Calculated properties

Formula; Theory; Remark; Result; lab value
perite BiClO₂Pb; AM05; -; theoretical E_g 2.07 eV; optical gap = 2.45 eV (at an unstated temperature, by diffuse reflectance, on a powder)
A15 Cr₃Si; HSE06+D3; in its own antiferromagnetic order; magnetic moment per atom 0.00 Bohr magnetons per atom; -